| Crystal | Space group | System | Theory | Remark | Result | experiment |
|---|---|---|---|---|---|---|
| Na3NbO4 | Pmn21 | - | r2SCAN meta-GGA | - | largest coupling of a longitudinal thickness vibration 25.8 %; largest longitudinal piezoelectric strain coefficient 50.0 pC/N; largest longitudinal piezoelectric stress coefficient 0.83 C/m²; largest transverse coefficient e31,f of a clamped film 1.04 C/m²; largest longitudinal piezoelectric voltage coefficient 505.9 mV m/N; largest harvesting figure e31,f²/ε 17.0 GPa | - |
| Y$_{3}$InO$_{6}$ | Ia$\bar{3}$ | - | r2SCAN meta-GGA | - | net moment 0.00 μB/atom | - |
| BaGe$_{2}$P$_{2}$ | P4$_{2}$mc | - | Boltzmann equation in r²SCAN | - | share of the lattice thermal conductivity that is tunnelling between modes at 300 K by the Boltzmann equation in r2SCAN 7 %; mean lattice thermal conductivity in r2SCAN at 300 K 2.21 W/(m K); ratio of the best direction's lattice thermal conductivity to the worst's at 300 K by the Boltzmann equation in r2SCAN 1.01; lattice thermal conductivity in its worst direction at 300 K by the Boltzmann equation in r2SCAN 2.20 W/(m K); mean width of the phonons, as a share of their frequency, at 300 K by the Boltzmann equation in r2SCAN 1.8 % | - |
| PtRuO$_{4}$ | Cmmm | - | r2SCAN meta-GGA | - | energy of formation -0.92 eV/atom | - |
| orthorhombic TaSeF₃ | Imm2 | - | r²SCAN+rVV10 | - | energy of formation -2.56 eV/atom | - |
| Ra2SnO4 | I4/mmm | - | HSE06 hybrid DFT | - | theoretical least direct gap 4.30 eV; density 8.70 g/cm³; energy above competing phases -39 meV/atom | - |
| Th2ReTc3 | P63/mmc | - | r2SCAN meta-GGA | - | theoretical band gap 0.00 eV | - |
| ordered Ga$_{0.5}$Al$_{1.5}$O$_{3}$ | R3 | - | DFT-LDA | - | depth of absorption at 30.4 nm by TDDFT 19.1 nm; depth of absorption at 58.4 nm by TDDFT 5.6 nm; reflectance at 30.4 nm by TDDFT 1.05 %; reflectance at 58.4 nm by TDDFT 28.4 % | - |
| CsInBr$_{3}$ | Fm$\bar{3}$m | gap: G0W0 | the Bethe-Salpeter equation (on r²SCAN's bands, from G0W0's gap) | - | theoretical photon energy of the first bright exciton (counted from G0W0's gap) 2.31 eV | - |
| YCoC | P42/mmc | - | r²SCAN+rVV10 | - | volume 15.2 Å³/atom | - |
| La5Ge3 | P63/mcm | - | r2SCAN meta-GGA | - | root-mean-square Fermi velocity 2.33 10⁵ m/s | - |
| MgTiO(PO$_{4}$)F | P2$_{1}$2$_{1}$2$_{1}$ | compare: mixture | PBEsol against the same mixture | - | energy in PBEsol above the mixture of its competing phases 70 meV per atom | - |
| NaCdAs | Pnma | - | HSE06+D3 | - | theoretical least direct gap 0.42 eV; density 5.49 g/cm³ | - |
| LuCoGa$_{5}$ | P4/mmm | - | r2SCAN meta-GGA | - | volume 16.4 Å³/atom | - |
| YCd2In | Fm-3m | - | r2SCAN meta-GGA | - | net moment 0.00 μB/atom | - |
| CaPbO2 | C2/c | - | r2SCAN meta-GGA | without LO-TO splitting | top optical phonon 384 cm-1 | - |
| Sr$_{2}$PdPtP$_{2}$ | Imm2 | - | PBEsol, fully quasi-harmonic | - | mean linear thermal expansion at 300 K in the full quasi-harmonic approximation by PBEsol 12.4 10⁻⁶/K | - |
| In$_{2}$Se$_{2}$S | R3m | - | r2SCAN meta-GGA | - | hole mass in the heaviest direction 7.47 mₑ; density-of-states mass of the holes 5.03 mₑ; holes' distance to the next band at their edge 0.28 eV; holes' least distance to the next band, among the states near their edge 0.00 eV | - |
| In$_{2}$MoS$_{2}$ | R3m | - | r²SCAN+rVV10 | - | net moment 0.00 μB/atom | - |
| BaBr$_{2}$ | Amm2 | - | r²SCAN+rVV10 | - | density 4.91 g/cm³; energy above competing phases -832 meV/atom; cohesive energy 4.28 eV/atom | BaBr2 (Pnma): cohesive energy 283.2 kcal/mol (298 K); BaBr2 (orthorhombic, Pnma): density 4.781 g/cm³ (298 K) |
| CaAl2C2 | P-3m1 | - | r2SCAN meta-GGA | - | density 3.02 g/cm³; energy above competing phases -87 meV/atom; cohesive energy 5.26 eV/atom | - |
| ordered PbZr$_{0.5}$Ti$_{0.5}$O$_{3}$ | P4mm | - | a calculation of effective masses (r²SCAN on HSE06's structure, without spin-orbit coupling) | - | hole mass in the heaviest direction 1.38 mₑ; holes' distance to the next band at their edge 0.87 eV; electrons' least distance to the next band, among the states near their edge 0.64 eV; holes' least distance to the next band, among the states near their edge 0.63 eV | - |
| Sb2O3 | Pccn | - | HSE06 hybrid DFT | - | theoretical least direct gap 3.25 eV; theoretical band gap with spin-orbit coupling 3.24 eV; density 5.42 g/cm³; energy above competing phases 10 meV/atom | band gap 3.32 eV (powder, UV-Vis diffuse reflectance), optical gap 3.3 eV (orthorhombic), density 5.67 g/cm³ (orthorhombic (valentinite), 298 K) |
| YInP$_{2}$Se$_{6}$ | P2$_{1}$ | - | r2SCAN meta-GGA | - | volume 26.5 Å³/atom | - |